Calculated properties

When Ni3Tl2Se4 (Fmmm) (under +2.4% shear between [010] and [100]) is calculated with HSE, the computed minimum direct energy gap is 1.076 eV, the strain-induced change in total energy is 0.334 meV/atom and the shear component of the stress tensor is 0.237 GPa.
We ran r²SCAN+D3(BJ) on C2HgN2 (I-42d) (pressurized to 6 GPa) and found that its computed minimum direct energy gap is 4.656 eV.
We ran B3LYP on As4Te5 (P21/m) and found that its computed minimum direct energy gap is 1.975 eV.
When Pb2RbF5 (I4/mmm) is calculated with HSE, the computed minimum direct energy gap is 4.974 eV.
When C2HgN2Se2 (C2/m) (pressurized to 0.5 GPa) is calculated with B1WC, the computed minimum direct energy gap is 3.071 eV.
We ran HSE on Sn2MgPb2Te5 (R-3m) and found that its computed minimum direct energy gap is 0.811 eV.
We ran r²SCAN on KTaO3 (Pm-3m) and found that its computed minimum direct energy gap is 3.239 eV. As measured, it has a smallest direct gap of 4.15 eV (295 K, spectroscopic ellipsometry).
When C4H4O2 (P21) ((001) in-plane biaxial strain of +2%) is calculated with GW (G0W0 from PBEsol), the computed minimum direct energy gap is 6.879 eV.
When ordered Ba1.5Sr0.5SnO4 (Amm2) is calculated with HSE, the computed minimum direct energy gap is 4.473 eV.
We ran LDA on GaLaO3 (Pm-3m) and found that its computed minimum direct energy gap is 3.579 eV. In experiments on GaLaO3 (Pnma), the band gap is 4.4 eV.
We ran CAM-B3LYP on B-Ta2O5 (C2/c) (+0.75% uniaxial strain along [100]) and found that its computed minimum direct energy gap is 7.973 eV. When unstrained Ta2O5 (Amm2) is measured, the band gap is 4.0 eV (powder, diffuse reflectance).
When C4H9Cl2F3O3PSeSb (P21/c) is calculated with HSE06+D3(BJ), the computed minimum direct energy gap is 4.699 eV and the hole effective mass (harmonic mean over directions) is 3.381 m₀.
When AlSb (F-43m) is calculated with SCAN, the computed minimum direct energy gap is 1.835 eV. Experimentally, AlSb (F-43m) has a smallest direct gap of 2.3 eV (zincblende, 295 K, critical point E0, electroreflectance).
We ran rVV10 on C18H10S4 (P-1) and found that its computed minimum direct energy gap is 0.969 eV.
When InS (Pnnm) (under +1.5% shear between [010] and [001]) is calculated with HSE, the computed minimum direct energy gap is 2.546 eV. In the lab, unstrained InS (orthorhombic, Pnnm) shows a smallest direct gap of 2.58 eV (single crystal, 10 K, optical absorption).
We ran GW (G0W0 from HSE06) on Mg2AgAlTe4 (I-42m) (-1% biaxial strain in the (100) plane) and found that its computed minimum direct energy gap is 3.182 eV.